First-principles data

[rMS-RPBEl] Al2Pt3Sc [P63/mmc, #194], Sc_Al^{0}, cell size N_atoms = 48: N(E) within ~0.4 eV of EF = 0.282 states/eV per atom
[DFT (r2SCAN)] Al3MoNb12 [Pmmm, #47], Ga_Al (site 1 of 2), sublattice concentration 1/6: N(E) within ~0.4 eV of EF = 0.947 states/eV per atom
[DFT-LDA] GaCsP [Immm, #71]: N(E) within ~0.4 eV of EF = 0.226 states/eV per atom
[PBEsol+SOC] Co2FeAl [Fm-3m]: N(E) within ~0.4 eV of EF = 0.482 states/eV per atom, highest spin moment of any atom = 2.708 Bohr magnetons, maximum absolute local orbital moment = 0.051 Bohr magnetons [experiment: CoFe0.5Al0.5 (Pm-3m): ordered moment = 2.68 μB (film, 10 nm, for Fe, 300 K, XMCD sum rules)]
[r2SCAN+D3(BJ)-ATM] SnPd5 [Cmmm, #65], Sn_Pd^{0} (site 1 of 3), cell size N_atoms = 36: N(E) within ~0.4 eV of EF = 0.552 states/eV per atom
[r2SCAN+SOC] Mo4C3Si [Pmm2, #25]: N(E) within ~0.4 eV of EF = 0.347 states/eV per atom
[DFT (PBEsol)] Al2IrHf [Cmcm, #63]: N(E) within ~0.4 eV of EF = 0.475 states/eV per atom
[DFT (r2SCAN)] ordered Ta0.6Nb0.4 [I4/mmm, #139]: N(E) within ~0.4 eV of EF = 1.325 states/eV per atom
[rev-vdW-DF2] ordered Sn0.125Si0.875 [P21/m, #11], Al_Sn, with 12.5% aluminum: N(E) within ~0.4 eV of EF = 0.132 states/eV per atom
[DFT (r2SCAN)] Mg2In9Ga [P4/mmm], Sn substituting for Mg, 1 in 4: N(E) within ~0.4 eV of EF = 0.403 states/eV per atom
[hybrid DFT (HSE06)] GeSi6C [Pmm2, #25], V_Si^{0} (site 4 of 6), cell size N_atoms = 32: N(E) within ~0.4 eV of EF = 0.063 states/eV per atom
[DFT (r2SCAN)] Ag4La3Mg [P4/mmm, #123], V_Ag^{0} (13-fold site), cell size N_atoms = 32: N(E) within ~0.4 eV of EF = 0.863 states/eV per atom
[DFT (r2SCAN)] Mo7Ta [P4/mmm, #123], V_Ta^{0}, cell size N_atoms = 32: N(E) within ~0.4 eV of EF = 0.578 states/eV per atom
[DFT (r2SCAN)] Pt12FeHf3 [P4/mmm, #123]: N(E) within ~0.4 eV of EF = 0.388 states/eV per atom, spin polarisation in the vicinity of the Fermi level = -24.28 %, highest spin moment of any atom = 3.706 Bohr magnetons
[vdW-DF2] Ti4Nb3Pd [Pmmm], neutral Ti-on-Nb antisite (8-fold site), 32-atom cell: N(E) within ~0.4 eV of EF = 1.424 states/eV per atom
[DFT (r2SCAN)] Zr3Ge2 [P4/mbm, #127], V_Zr^{0} (4-fold site), cell size N_atoms = 30: N(E) within ~0.4 eV of EF = 0.635 states/eV per atom
[WC] A15 triniobium aluminide: N(E) within ~0.4 eV of EF = 1.281 states/eV per atom
[DFT (r2SCAN)] Mo4V3 [R-3, #148], Re_Mo (next to 2 Mo and 6 V), sublattice concentration 1/16: N(E) within ~0.4 eV of EF = 0.665 states/eV per atom
[DFT (r2SCAN)] cubic perovskite strontium ferrate(IV) [Pm-3m, #221], Ge_Fe, with 12.5% germanium: N(E) within ~0.4 eV of EF = 0.133 states/eV per atom, spin polarisation in the vicinity of the Fermi level = 36.64 %, M_tot per cell = 27.73 Bohr magnetons, highest spin moment of any atom = 3.500 Bohr magnetons
[DFT (PBEsol)] Cu3SbSe4 [Pmm2, #25]: N(E) within ~0.4 eV of EF = 0.518 states/eV per atom
[optB88-vdW] La7In [Fm-3m]: N(E) within ~0.4 eV of EF = 1.512 states/eV per atom
[rSCAN] In3Se2S2 [Imma, #74]: N(E) within ~0.4 eV of EF = 0.302 states/eV per atom
[hybrid DFT (HSE06)] Pd3Ir [I4/mmm, #139], V_Ir^{0}, cell size N_atoms = 32: N(E) within ~0.4 eV of EF = 0.870 states/eV per atom
[r2SCAN+SOC] AlTi4C3 [P63/mmc, #194], Hf_Ti (3-fold site), with 4.17% hafnium: N(E) within ~0.4 eV of EF = 0.265 states/eV per atom
[DFT (r2SCAN)] La6Ge3I5 [P-1, #2], V_La^{0} (next to 4 Ge and 2 I), cell size N_atoms = 28: N(E) within ~0.4 eV of EF = 0.358 states/eV per atom
[DFT (r2SCAN)] Cr3Si-type NiV3: N(E) within ~0.4 eV of EF = 1.267 states/eV per atom, GH = 104.5 GPa, isotropic Young's modulus in the Voigt–Reuss–Hill (VRH) scheme = 269.8 GPa, C11 = 403.9 GPa, C12 = 121.1 GPa, C44 = 85.20 GPa
[HSE12s] ZrGa2-type Al2Ti, Pt_Al (site 1 of 3), sublattice concentration 1/24: N(E) within ~0.4 eV of EF = 0.353 states/eV per atom
[r2SCAN+D3(BJ)-ATM] damiaoite (In2Pt), Hf_Pt, sublattice concentration 1/8: N(E) within ~0.4 eV of EF = 0.396 states/eV per atom
[hybrid DFT (HSE06)] CoHfAs [Pnma, #62], H_i^{0}, cell size N_atoms = 24: N(E) within ~0.4 eV of EF = 0.298 states/eV per atom
[DFT (PBEsol)] Ag2Au5 [P-1, #2], V_Au^{0} (next to 3 Ag and 9 Au), cell size N_atoms = 28: N(E) within ~0.4 eV of EF = 0.281 states/eV per atom
[r2SCAN-L] PdAu4Al [Amm2], Cd substituting for Pd, 1 in 6: N(E) within ~0.4 eV of EF = 0.339 states/eV per atom
[rev-vdW-DF2] Pt9Ti2Ge [P4/mmm, #123] (remark: doubtful: the average over energy may be far from the value at the Fermi level itself, and can even change the other way): N(E) within ~0.4 eV of EF = 0.619 states/eV per atom